First-principles data

## cubic BP
DFT-PBEsol results
polycrystalline shear modulus in the Voigt-Reuss-Hill approximation: 163.2 GPa
Hill-averaged Young's modulus: 370.4 GPa
stiffness matrix element C11: 345.6 GPa
stiffness matrix element C12: 81.01 GPa
stiffness matrix element C44: 187.7 GPa
highest Γ-point phonon frequency of the simulation cell: 811.2 1/cm
expt.: shear modulus 136 GPa, Young's modulus 324 GPa, C11 315 GPa (293 K), C12 100 GPa (293 K), C44 190 GPa (single crystal, picosecond interferometry at room temperature)